When Mg5CdS2Se4 [P1] is calculated with DFT-PBEsol, the average volume per atom is 25.2 Å³/atom. We ran DFT-PBEsol on TiRu5Si4 [P4/mmm] and found that its average volume per atom is 12.7 Å³/atom. We ran DFT (r2SCAN) on Ga5N2As3 [R3m] (at 6 GPa) (remark: without LO-TO splitting) and found that its highest phonon wavenumber at q = 0 (without LO–TO splitting) is 649 cm-1. When tetragonal EuRhGa [P4/nmm] is calculated with MACE-MPA-0 (machine-learned potential), the elastic tensor component C44 is 21.70 GPa, the Hill-averaged Poisson ratio is 0.279, the longitudinal sound velocity v_l (polycrystalline) is 3.287 km s⁻¹, the transverse acoustic velocity v_T in polycrystalline form is 1.819 km s⁻¹ and the Debye temperature from elastic constants is 214.6 K. When orthorhombic Hf2NbRh6Zn3 [Immm] (-2.25% uniaxial strain along [010], other dimensions held) is calculated with r²SCAN+SOC, the DOS near E_F (about ±0.4 eV) is 0.400 states/eV per atom. We ran LDA (VWN) on B20 ruthenium monosilicide and found that its computed smallest valence-to-conduction band gap at the same k-point is 0.323 eV. Experimentally, it has a band gap of 0.31 eV (activated resistivity). We ran DFT (r2SCAN) on VPd3 [Pm-3m] (+1.6% biaxial strain in the (111) plane) (remark: not the ground state; without LO-TO splitting) and found that its highest phonon wavenumber at q = 0 (without LO–TO splitting) is 206 cm-1. When cubic Mg2Sc6C [Fm-3m] is calculated with hybrid DFT (HSE06), the E_f is -0.27 eV per atom. When rhombohedral GaSb3Se4Te2 [R3m] is calculated with BEEF-vdW, the computed smallest valence-to-conduction band gap at the same k-point is 0.445 eV. When HfZrO4 [P21/m] is calculated with DFT (r2SCAN), the ρ is 7.939 g/cm^3, the average nearest-neighbor distance ⟨d_NN⟩ is 2.062 Å, the lattice parameter along the a axis is 5.836 Å, the unit-cell edge length b is 3.469 Å, the c lattice constant is 7.338 Å and the conventional unit-cell parameter β is 110.0 deg. We ran hybrid DFT (HSE06) on tetragonal ordered Hf0.5Zr0.5WV2Ge2 [I4mm] and found that its computed bandgap is 0.00 eV. We ran hybrid DFT (HSE06) on monoclinic ordered Zr0.5Ti0.5V2Mo3 [C2/m] and found that its E_f is -0.01 eV per atom.